Calculated properties

NbTiMoS6 [P3m1], (0001)-plane biaxial strain: -1% by r²SCAN+D3(BJ) → relative change in the (0001) interplanar spacing 0.373 %
BaB6 [Pm-3m] by DFT-r2SCAN → mass density 4.320 g/cm^3, mean nearest-neighbour distance 1.954 Å, a-axis lattice constant 4.268 Å, mean Ba-site bond distance (CN = 24) 3.143 Å; vs lab value: density 4.25 g/cm³ (X-ray density), a = 4.262 Å
C8H16N2O8S2 [P-1], -0.5% uniaxial strain along [001] by HSE06+D3 → longest center-to-vertex distance in the S coordination polyhedron 1.337 Å
Co3Al4 [I4/mmm], (001)-plane biaxial strain: -0.75% by DFT-HSE06 → net magnetic moment μ 0.5 Bohr magnetons per atom
CBrN [P4/nmm] by DD-PBE0 → calculated energy band gap 8.7 eV
beta-MgMoO4, (001)-plane biaxial strain: -2.25% by DFT-PBEsol → mean atomic volume 13 Å³ per atom; vs lab value: unstrained MgMoO4 (C2/m): volume 13.23 Å³/atom (293 K, diffraction)
HfZr2Cu [P4/mmm] by DFT-r2SCAN (remark: without LO-TO splitting) → highest Γ-point phonon frequency 177 cm⁻¹
Sr2CaRuO6 [I4/m] by DFT-HSE06 (remark: doubtful) → calculated energy band gap 0.6 eV
AgBi2F8 [C2/m], at 15 GPa by DFT-PBEsol → DOS within ~0.4 eV of EF 0.551 states/eV per atom
YAu2GaAl [P4/nmm] by DFT-PBEsol → DOS within ~0.2 eV of EF 0.487 states/eV per atom
FeNi2Te4 [C2/m] by DFT-r2SCAN → DOS within ~0.2 eV of EF 0.645 states/eV per atom, degree of spin polarisation around EF -18.42 %, max. atomic spin moment ms 1.914 μ_B
N [R-3c], pressurized to 2 GPa by rev-vdW-DF2 → calculated minimum direct band gap 6.491 eV; vs lab value: N2 (Pa-3): optical gap 8.5 eV (film, 6 K, VUV absorption)
Ta2Nb2MoP5 [P-6m2], P-6m2 ordering, 7% unlike pairs by DFT-r2SCAN → DOS within ~0.4 eV of EF 0.288 states/eV per atom, E − E(P-6m2 order, 13% unlike pairs) -3.002 meV atom⁻¹
LiFeN [Pmn21] by DFT-PBEsol → mean atomic volume 9 Å³ per atom
B2 PtTi [Pm-3m], at 16 GPa by SevenNet-l3i5 (machine-learned potential) → C11 200.5 GPa, C12 274.4 GPa, C44 91.33 GPa
Sc2O3 [R-3c] by rigid-ion Morse (force field) → mean atomic volume 12 Å³ per atom; vs lab value: Sc2O3 (Ia-3): volume 11.92 Å³/atom (diffraction)
CsCd4Bi3 [P4/mmm] by DFT-r2SCAN → mean atomic volume 34 Å³ per atom
Ti2TlN [R3m] by MACE-MPA-0 (machine-learned potential) → mean atomic volume 15 Å³ per atom
Cd2Zr3O8 [C2/m], (010)-plane biaxial strain: +1% by DFT-PBEsol → total energy per atom referenced to zero strain 1.661 meV atom⁻¹, average in-plane normal stress (+ tensile, − compressive) 2.134 GPa
Ru3Mo4 [I4/mmm] by MACE-MPA-0 (machine-learned potential) (remark: doubtful: it relaxed to a cell whose proportions differ from the given one's by over 8%) → C44 55.37 GPa, Voigt-Reuss-Hill Poisson ratio ν_VRH 0.439, longitudinal acoustic velocity (polycrystalline average) 5.345 km s⁻¹, polycrystalline shear wave velocity 1.767 km s⁻¹, ΘD (elastic) 243.0 K
TiCoCu4 [F-43m], using the ZrCoCu4 cell parameters by PBEsol+DMFT → maximum long-time d-shell magnetic moment in the paramagnetic phase 0.870 μ_B, maximum equal-time d-shell moment 1.687 μ_B, effective mass enhancement 1.739
MgCd4Te5 [R3m] by DFT-r2SCAN → calculated energy band gap 1.4 eV
Zn2In3MnS8 [R-3m] by DFT-r2SCAN → enthalpy of formation -0.8 eV/atom
CdBeSeTe [R3m] by GW (G0W0 from HSE06) → calculated energy band gap 1.6 eV